Simulation summary

| crystal | space group | case | method | remark | computed band gap [eV] | experiment |
|---|---|---|---|---|---|---|
| GeSb₂SeTe₃ | - | ultrathin sheet, uniaxial Δa/a0 = -0.5%, with a the shortest lattice vector | hybrid DFT (HSE06) | doubtful: the k-points may have missed a band edge, or a crossing of bands | 0.48 | - |
| Sc₂H₃P₃O₉ | P6₃/m | biaxially strained by +3.6% in the (0001) plane | HSE03 | - | 6.23 | - |
| ordered W₀.₂₅Mo₀.₇₅Se₂ | Pmm2 | - | DFT-LDA | - | 0.85 | - |
| ordered In₀.₅Al₀.₅P₀.₅As₀.₅ | Pmm2 | +2.4% biaxial strain in (001), no Poisson relaxation | PBE0 | - | 1.97 | - |
| collinsite (Ca₂MgH₄P₂O₁₀) | - | - | PBE0@PBE | - | 8.30 | - |
| KMgSb | P4/nmm | - | DFT (r2SCAN) | - | 1.76 | - |
| barium metasilicate (BaSiO₃) | Amm2 | biaxially strained by +1% in the (001) plane | DFT (PBE) | - | 2.96 | - |
| PdIr₃Ge₄ | Pm | - | DFT-LDA | - | 0.00 | - |
| ordered LiTa₀.₅Nb₀.₅O₃ | I4mm | biaxially strained by +1.5% in the (001) plane | BLYP | - | 1.82 | - |
| As₄P₃Br₃ | - | ultrathin sheet, uniaxial Δa/a0 = +2.4% at fixed transverse dimensions, with a the shortest lattice vector | HSE06@PBE | - | 1.35 | - |
| ordered In₀.₂₅Ga₀.₇₅N | Pm | - | HSE06@PBE | - | 1.90 | In0.25Ga0.75N (alloy, P63mc): band gap = 2.55 eV (film, 105 nm, 295 K, optical transmission) |
| MgB2C2 | P-3m1 | - | HSE06@PBE | - | 2.83 | - |
| ordered Sn₀.₅Si₀.₅O₂ | Cmmm | ε_[100] = -1%, uniaxial | GW (G0W0 from LDA) | - | 3.95 | - |
| tetragonal lanthanum dicarbide | - | ε = +1.6% along [001], all other strain components zero | DFT (PBE) | - | 0.00 | unstrained LaC2 (tI6 (CaC2 type), I4/mmm): band gap = 0 eV (a metal, no gap) |
| TaNbO₅ | P2/m | +1.5% shear deformation between [001] and [010] | HSE06@PBE | doubtful: the cells may differ in a second way, such as a distortion that only some of them made, so their differences needn't come from the stated change | 3.84 | - |
| zinc-blende CdTe | F-43m | -0.5% uniaxial strain along [001] | hybrid DFT (HSE06) | - | 1.15 | unstrained CdTe (F-43m): band gap = 1.56 eV (bulk) |
| ordered W₀.₅Mo₀.₅S₂ | - | ultrathin sheet, in-plane εxx = εyy = +1% | DFT (PBE) | - | 1.49 | - |
| aluminum nitride (AlN) | F-43m | ε = +2% along [001], all other strain components zero | PBE0+D4 | - | 5.18 | unstrained AlN (zinc blende, F-43m): band gap = 5.34 eV (indirect) |
| L12 PdFe₃ | Pm-3m | ferromagnetic (111) planes stacked antiferromagnetically | DFT (PBE) | - | 0.00 | - |
| pre-perovskite lead titanium oxide | - | - | WC | - | 2.29 | - |
| ordered InTe₀.₃₇₅Se₀.₃₇₅S₀.₂₅ | P3m1 | - | PBE+D3(BJ) | - | 0.16 | - |
| PdCuAuSn | Pmm2 | biaxially strained by -3.6% in the (100) plane | r²SCAN+rVV10 | - | 0.00 | - |
| Ga₅AlP₆ | P3m1 | - | DFT (PBE) | - | 1.45 | - |
| Cu2O | Pn-3m | +3% uniaxial strain along [110] | GW (G0W0 from PBE) | - | 1.01 | unstrained Cu2O (cuprite, Pn-3m): band gap = 2.17 eV |
| FeSi-type osmium monosilicide | P2₁3 | - | HSE06@PBE | - | 0.97 | band gap = 0.34 eV (cubic FeSi type, 300 K) |
| MgCdZnO₃ | P2₁ | biaxially strained by -3% in the (001) plane | DFT (r2SCAN) | - | 1.37 | - |
| Lu₄HfO₄Se₄ | C2/m | - | DFT (PBE) | - | 0.88 | - |
| Pt₂NiCuAl₅ | P3m1 | - | RPBE | - | 0.00 | - |
| Zn₃CO | R32 | - | HSE06@PBE | - | 2.53 | - |
| lithium iron(III) oxide (LiFeO₂) | R3m | - | r²SCAN+rVV10 | not the ground state | 0.69 | - |
| ordered Cd₀.₆₂₅Zn₀.₃₇₅S₀.₁₂₅Se₀.₈₇₅ | R3m | - | mBJ | - | 1.96 | - |
| Cu₅FBr₄ | I4/mmm | at p = 9 GPa | GFN1-xTB (tight binding) | - | 0.62 | - |